Tl2Ba2CaCu2O8 [I4/mmm] was studied in BLYP, where its volume equals 15.9 Å³/atom. When Tl2Ba2CaCu2O8 (I4/mmm) is measured, the volume is 14.52 Å³/atom (diffraction).
Within RPBE, PbFe12O19 [P63/mmc] is found to have a calculated smallest direct gap of 0.49 eV.
Within r2SCAN, EuGa2Se4 [Fddd] is found to have a unit cell dimension a of 12.820 Å, a lattice parameter b of 21.383 Å and a c of 21.668 Å. As measured, EuGa2Se4 (Fddd) has a = 12.736, b = 21.336, c = 21.579 Å (diffraction, on the paper's own axes).
Within MS2, chalcopyrite CuInSe$_2$ is found to have a speed of sound for longitudinal waves of 3.96 km/s, a v$_T$ of 1.97 km/s and a Debye temperature (Θ$_D$) of 224 K. As measured, it has a longitudinal speed of sound of 3.77 km/s (diamond-like, literature experiment), a transverse speed of sound of 2.1 km/s (diamond-like, literature experiment) and a Debye temperature of 222 K (calorimetric, low-temperature heat capacity).
Within RPBE, AlNTi$_2$ MAX phase is found to have a volume of 13.5 Å³/atom.
B$_6$Yb [Pm$\bar{3}$m] was studied in r2SCAN, where its volume equals 10.0 Å³/atom.
sylvanite AgAuTe$_4$ was studied in HSE06, corrected for spin-orbit coupling, where its formation energy from the elements equals -0.11 eV atom⁻¹.
AlI3 [P21/c] was studied in revTPSS (remark: it relaxed far from the starting structure), where its formation energy from the elements equals -0.67 eV atom⁻¹. Experiment gives it a formation enthalpy of -310.2 kJ/mol (298 K).